Computed values

RS-DDH predicts that Ca2AuO2Br in R-3m, #166 has a computed smallest direct gap of 4.736 eV.

HISS gives CsF2 in I4/mmm an average DOS within approximately ±0.2 eV of the Fermi level of 0.354 states/eV per atom and an average electron speed at the Fermi level of 6.463 10⁵ m/s.

DFT-LDA predicts that W2Ru3Ag3 in Amm2 (on the lattice of W2Ru3Ir3) has an average DOS within approximately ±0.2 eV of the Fermi level of 0.610 states/eV per atom.

r2SCAN meta-GGA gives GeSi3 in R3m, #160 an atomic volume of 20.7 Å3/atom.

MACE-MPA-0 (machine-learned potential) gives CaAuAlSi2 in I-4m2, #119 (remark: doubtful: it relaxed to a cell whose proportions differ from the given one's by over 8%) an atomic volume of 18.3 Å3/atom.

optB86b-vdW gives WRuPtNi in I-4m2 an average DOS within approximately ±0.2 eV of the Fermi level of 0.932 states/eV per atom and an average electron speed at the Fermi level of 3.165 10⁵ m/s.

AM05 gives TiCuIn in P63/mmc, #194 an average DOS within approximately ±0.2 eV of the Fermi level of 0.903 states/eV per atom.

MACE-MPA-0 (machine-learned potential) gives CrAs2 in P63/mmc (remark: doubtful: it relaxed to a cell whose proportions differ from the given one's by over 8%; without LO-TO splitting) a maximum zone-center phonon frequency (no LO-TO splitting) of 214 cm^-1.

r²SCAN-L gives ZrInSn2 in P4/mmm, #123 an atomic volume of 23.7 Å3/atom.

MACE-MPA-0 (machine-learned potential) gives Pb3FeNb2O9 in P-3m1 (remark: without LO-TO splitting) a maximum zone-center phonon frequency (no LO-TO splitting) of 772 cm^-1.

HISS+SOC gives Sn3HfO8 in Cmmm, #65 a computed smallest direct gap of 5.130 eV.

DFT (PBEsol) gives Al3PSb2 in I-4m2, #119 (+0.5% biaxial strain parallel to (110)) (remark: without LO-TO splitting) a maximum zone-center phonon frequency (no LO-TO splitting) of 379 cm^-1.

SevenNet-0 (machine-learned potential) predicts that SrCrGe in P4/nmm, #129 (remark: not the ground state) has a second-order elastic constant C44 of 16.44 GPa, a Poisson's ratio (Hill) of 0.195, a longitudinal acoustic velocity (polycrystalline average) of 2.643 km s⁻¹, a transverse sound velocity v_t of the polycrystalline aggregate of 1.627 km s⁻¹ and a Debye temperature from elastic wave velocities of 180.4 K.

TPSS predicts that Sr4As2HBr in R-3m, #166 has an atomic volume of 30.5 Å3/atom.

r2SCAN meta-GGA gives MgBeGe2As4 in I-4, #82 (keeping the MgBeGe2P4 lattice) a computed bandgap energy of 1.13 eV.

PET-MAD-S 1.6 (machine-learned potential) predicts that Cr6N in P-31m has a second-order elastic constant C11 of -23.82 GPa, a second-order elastic constant C12 of 622.2 GPa, a second-order elastic constant C13 of 170.7 GPa, a second-order elastic constant C33 of 349.4 GPa and a second-order elastic constant C44 of -190.9 GPa.

DFT-LDA gives zinc diarsenide in Pna21, #33 a computed bandgap energy of 0.93 eV. As measured, ZnAs2 (P21/c) has a band gap of 0.9 eV (298 K).

HSE06 hybrid DFT gives Cu3Sn in P63/mmc, #194 (+1.5% biaxial strain parallel to (11-20)) an atomic volume of 14.7 Å3/atom. In experiments on unstrained Cu3Sn (Cmcm), the volume is 14.28 Å³/atom (293 K, diffraction).

r2SCAN meta-GGA predicts that calcium cyanamide in P63/mmc, #194 (remark: without LO-TO splitting) has a maximum zone-center phonon frequency (no LO-TO splitting) of 2223 cm^-1. Measurements on CaCN2 (R-3m) find a highest zone-centre phonon of 2031 cm⁻¹ (powder, IR absorption).

r2SCAN meta-GGA gives barium carbide in C2/c, #15 (remark: doubtful: two programs disagree under PBEsol) a c-axis length of 8.183 Å.

rSCAN predicts that CsSrAs in P4/nmm, #129 has an atomic volume of 41.7 Å3/atom.

DFT (PBEsol) predicts that CsAlC2S2O4 in P-1, #2 has a mean electronic dielectric constant ε_∞ of 3.294 and a static refractive index n(0) averaged over directions of 1.815.

DFT (PBEsol) gives TiPSe in Immm, #71 a Debye temperature from elastic wave velocities of 540.3 K.

DFT-LDA predicts that MgVI4 in R-3m has a magnetization M of 0.50 μ_B/atom.

WC predicts that ZrCu2Ga in P63/mmc, #194 has an average DOS within approximately ±0.2 eV of the Fermi level of 0.452 states/eV per atom.

r2SCAN meta-GGA gives Y2In2AlN5 in R-3m, #166 (sheared by +4.5% between the [0001] and [11-20] axes) an energy relative to the unstrained structure of 7.281 meV per atom and a shear component of the stress tensor of 4.130 GPa.

AM05 predicts that YMn2SnSi in Cmcm, #63 has an average DOS within approximately ±0.4 eV of the Fermi level of 0.932 states/eV per atom, a spin polarization near the Fermi level of -13.62 % and a largest single-site spin moment (m_max) of 2.786 μ_B.

r2SCAN meta-GGA gives In2AlP3 in P-3m1, #164 (-2% biaxial strain parallel to (0001)) an average DOS within approximately ±0.2 eV of the Fermi level of 0.438 states/eV per atom, a directionally averaged bare plasma frequency of 5.248 eV, an ab-plane unscreened plasma frequency of 5.299 eV, an intraband plasma frequency ω_p (E ∥ c) of 5.144 eV, a direction-averaged ρλ of 13.09 10⁻¹⁶ Ω m² and an ab-plane ρ × λ of 12.50 10⁻¹⁶ Ω m².

DFT (PBEsol) gives Au2AlAsS4 in P1 a mean electronic dielectric constant ε_∞ of 8.011 and a static refractive index n(0) averaged over directions of 2.830.

MACE-MPA-0 (machine-learned potential) gives BSi2As in I-42d, #122 an atomic volume of 16.1 Å3/atom.

TM predicts that Sr2SiF8 in C2/m, #12 (remark: doubtful) has a hole conductivity effective mass (directional harmonic mean) of 2.705 m₀.

r²SCAN+rVV10 predicts that HfTiSe2Te2 in P2/m, #10 has an average DOS within approximately ±0.2 eV of the Fermi level of 0.220 states/eV per atom.